Computed values

## K2PbOTe [P-1]
HSE06 results
calculated E_gap: 2.5 eV

## TaVC2 [I41/amd]
r²SCAN results
G: 208 GPa
Young's modulus: 505 GPa

## Bi4 O8 Te1 Y2 [P4/mmm], (001)-oriented surface
r2SCAN+rVV10 results
remark: may be polar
surface energy: 0.8 J/m^2

## Hf6 N9 Ra2 [P-31m]
r²SCAN results
G: 88 GPa
Young's modulus: 221 GPa

## O2 Pb1 [P63mc]
HSE06 results
calculated Eg^dir: 1.29 eV
calculated Eg^SOC: 1.17 eV
expt.: O2 Pb1 (β, P42/mnm): optical gap 1.7 eV

## ThZnAsN [R-3m], neutral N vacancy, N-rich
r²SCAN results
E_f: 3.8 eV

## TaSbO5 [P21/c], O vacancy
the study of a defect in HSE06 (with r2SCAN's lattice and size correction) results
distance of the deepest anion-vacancy transition level from the closest band edge in HSE06: 2.21 eV

## As1 Ga1 Si1 [Pmn21], (010)-oriented surface
the study of adsorption in HSE06+D4 (starting from r2SCAN's structures) results
oxygen adsorption energy E_ads at the HSE06-D4 level: 1.18 eV
sulfur adsorption energy E_ads at the HSE06-D4 level: -0.27 eV
difference in adsorption energies ΔE_ads(O) − ΔE_ads(S) from D4-corrected HSE06: 1.45 eV

## ordered Ga0.2Al0.8As [Cmc21]
r2SCAN+rVV10 results
volume: 23 Å3/atom

## AgTe [Pmmn], (101) surface
r2SCAN+D4 results
work function: 4.6 eV

## Ca1 La1 Si2 [Amm2]
r²SCAN results
G: 44 GPa
Young's modulus: 107 GPa

## Ag3 Al4 Li1 Mg4 O16 Zn4 [C2/m]
r²SCAN results
volume: 10 Å3/atom

## Ga2 Mg3 O18 Te4 [P321], (10-11)-oriented surface
r²SCAN results
surface energy: 1.1 J/m^2

## MnCrO4 [Cmcm], ion: H, by: interstitial, directions: 1
r2SCAN+U (on a learned potential's structures, which DFT didn't relax again where its forces were small, with any size correction from that potential's own relaxations) results
remark: here with no correction for the supercell's size
hydrogen interstitial migration energy along the most favorable pathway: 0.12 eV

## Mo1 O8 V2 [Cmm2]
HSE06 results
calculated Eg^dir: 2.61 eV
calculated Eg^SOC: 2.12 eV

## Co10 Te3 [P63/mmc]
r²SCAN results
formation energy from the elements: 0.1 eV per atom

## Ga1 Ho4 S9 Sb1 [Aea2], (001)-oriented surface
r²SCAN results
surface energy: 0.6 J/m^2

## Ba1 Cd1 Cu2 O4 [I-42m]
GGA-PBEsol results
volume: 13 Å3/atom

## Pd3 Zn23 [R3m]
r²SCAN results
volumetric mass density: 8.23 g/cc
ΔE vs. competing phases: 22 meV atom⁻¹
cohesive energy (E_coh): 1.95 eV per atom
DOS at EF: 0.23 per eV per atom

## Pt9 Rh24 Ta7 [P-6m2]
r²SCAN results
volume: 15 Å3/atom

## SnGeSi2As4 [C2/m]
r2SCAN+rVV10 results
bulk modulus B0: 35 GPa

## Hf1 Os1 [Pm-3m]
r²SCAN results
volume: 17 Å3/atom
expt.: volume 16.99 Å³/atom (diffraction)

## O3 Zn1 Zr1 [R3c]
HSE06 results
calculated Eg^dir: 5.53 eV

## Ge1 O6 V2 [P42/mnm]
r2SCAN+U results
magnetic moment: 0.0 μB per atom